Simulation summary

Formula & Symmetry & Case & Method & Mean atomic volume [A^3/atom] & measured \\
\hline
Nb₃Ba₄F₂₃ & Cc, No. 9 & - & r²SCAN & 14.9 & - \\
Pt₁₀Ni₆B & I4/mmm, No. 139 & - & r²SCAN & 13.7 & - \\
Rb6BaBi4Hf4O18 & P2/m & - & GGA-PBEsol & 18.3 & - \\
ZnCO₃ & P4₁22, No. 91 & - & r²SCAN & 14.3 & ZnCO3 (R-3c): volume = 9.39 Å³/atom (diffraction) \\
Re₃ZrN₆ & P6₃/mcm, No. 193 & - & r²SCAN & 11.5 & - \\
Ca₂N₃ & C2/m, No. 12 & no spin & r²SCAN & 15.0 & - \\
Sc17TaMo2TcO36 & P1 & - & r²SCAN & 11.3 & - \\
CuIr₂Mn & P4/nmm, No. 129 & - & r²SCAN & 13.2 & - \\
BaGd2NiO5 & Immm & - & r²SCAN & 14.1 & volume = 14.07 Å³/atom (diffraction) \\
Be₃ZnCdS₅ & P1, No. 1 & - & r²SCAN+rVV10 & 17.1 & - \\
FeMg₃O₄ & I4/mmm, No. 139 & - & r²SCAN+U & 9.6 & - \\
Pd₆Y₉H & R3, No. 146 & - & r²SCAN & 23.0 & - \\
Np₂Te₃ & R3̄m, No. 166 & - & r²SCAN+rVV10 & 36.8 & - \\
Ti₆Na₂O₁₁ & C2/m, No. 12 & - & r²SCAN & 11.4 & - \\
Al₃BePaC₄ & Cm, No. 8 & - & r²SCAN & 11.4 & - \\
Al₃ScO₆ & R3, No. 146 & - & r²SCAN & 9.2 & - \\
TiLi₂Br₂Cl₄ & P4₂/mnm, No. 136 & - & r²SCAN & 23.2 & - \\
Pt₉Rh₃Hf₄ & Pm3̄m, No. 221 & - & r²SCAN & 15.8 & - \\
Ba7Ge2S6 & Imm2 & - & r²SCAN & 33.3 & - \\
Zr₂Ca₃BaRb₄O₁₀ & C2, No. 5 & - & r²SCAN & 16.2 & - \\
Pb₂K₂O₃ & I2₁3, No. 199 & - & HSE & 22.1 & volume = 21.31 Å³/atom (diffraction) \\
Rh₂NaB₂ & Fddd, No. 70 & - & r²SCAN & 14.0 & - \\
V₂InCl₆ & P2/m, No. 10 & - & r²SCAN+rVV10 & 25.6 & - \\
SnNaP & P6₃mc, No. 186 & - & r²SCAN+rVV10 & 25.1 & - \\
(SF6)(F2) & P-1 & - & r²SCAN+rVV10 & 12.9 & - \\
CuAlSiSe4 & I-4 & - & r²SCAN & 23.2 & - \\
HgSe & Pm & - & r²SCAN+rVV10 & 31.8 & HgSe (F-43m): volume = 27.98 Å³/atom (diffraction) \\
ScCrO4Cl & C2/m & - & r²SCAN & 14.2 & - \\
Zn₄Ni₁₂N₃ & Im3̄m, No. 229 & - & r²SCAN & 10.4 & - \\
BeBaTe₂ & I4̄2d, No. 122 & - & r²SCAN+rVV10 & 30.8 & - \\
Ni₃MgBaO₈ & R3̄m, No. 166 & - & r²SCAN+U & 13.6 & - \\
RbYS2 & R-3m & - & r²SCAN+rVV10 & 27.0 & volume = 26.95 Å³/atom (302 K, diffraction) \\